Q: What does HSE06, as a correction to r2SCAN+rVV10 give for rhombohedral NpB6O12(11-20) surface [R-3]?
A: The ionization potential from the HSE06 hybrid functional is 9.74 eV and the electron affinity χ of the lowest-energy surface calculated with HSE06 is 6.10 eV.

Q: What does HSE06, as a correction to r2SCAN+rVV10 give for monoclinic Zn12CdMg11O24(10-1) surface [Pm] (remark: about 0.6 eV less on a face of like energy)?
A: The ionization potential from the HSE06 hybrid functional is 7.42 eV and the EA (HSE06) is 3.80 eV.

Task: estimate the HSE06, as a correction to r2SCAN+rVV10 result for monoclinic Cs5AsSe4(001) surface [P2_1].
Answer: ionization potential from the HSE06 hybrid functional 3.03 eV and electron affinity χ of the lowest-energy surface calculated with HSE06 0.61 eV

Q: What does HSE06, as a correction to r2SCAN+rVV10 give for the (110) surface of GaAl3Ge4As4O24 [Cmm2]?
A: The ionization potential from the HSE06 hybrid functional is 9.54 eV and the electron affinity χ of the lowest-energy surface calculated with HSE06 is 5.76 eV.

Q: What does HSE06, as a correction to r2SCAN+rVV10 give for rhombohedral IrIn6O12(0001) surface [R-3]?
A: The ionization potential from the HSE06 hybrid functional is 7.49 eV and the electron affinity χ of the lowest-energy surface calculated with HSE06 is 5.61 eV.

Task: estimate the HSE06, as a correction to r2SCAN+rVV10 result for monoclinic MgTi2O10As2(100) surface [P2_1/c] (against: Si).
Answer: ionization potential from the HSE06 hybrid functional 9.52 eV and EA (HSE06) 4.40 eV

Task: estimate the HSE06, as a correction to r2SCAN result for trigonal GaZn10CuS12(10-10) surface [P31m] (against: water).
Answer: ionization potential from the HSE06 hybrid functional 5.53 eV and EA (HSE06) 3.73 eV

Task: estimate the HSE06, as a correction to r2SCAN+U+rVV10 result for orthorhombic Ni2Se3O11(010) surface [Amm2].
Answer: ionization potential from the HSE06 hybrid functional 9.93 eV and electron affinity χ of the lowest-energy surface calculated with HSE06 5.65 eV

Task: estimate the HSE06, as a correction to r2SCAN+rVV10 result for the (100) surface of Cd2Si2SbAs3 [Pc].
Answer: ionization potential from the HSE06 hybrid functional 5.18 eV and EA (HSE06) 3.78 eV

Task: estimate the HSE06, as a correction to r2SCAN+rVV10 result for hexagonal LaCsO2(0001) surface [P6_3/mmc].
Answer: ionization potential from the HSE06 hybrid functional 2.75 eV and EA (HSE06) -1.53 eV

Q: What does HSE06, as a correction to r2SCAN+rVV10 give for orthorhombic V2HgO6(010) surface [Ccce]?
A: The ionization potential from the HSE06 hybrid functional is 9.16 eV and the electron affinity χ of the lowest-energy surface calculated with HSE06 is 6.72 eV.

Q: What does HSE06, as a correction to r2SCAN+rVV10 give for hexagonal WS2(0001) surface [P6_3/mmc]?
A: The ionization potential from the HSE06 hybrid functional is 5.24 eV and the electron affinity χ of the lowest-energy surface calculated with HSE06 is 3.95 eV.
In experiments on WS2 (R3m), the ionisation energy is 5.74 eV (film, 1 layer) and the electron affinity is 3.62 eV (film, 1 layer, inverse photoemission with UPS).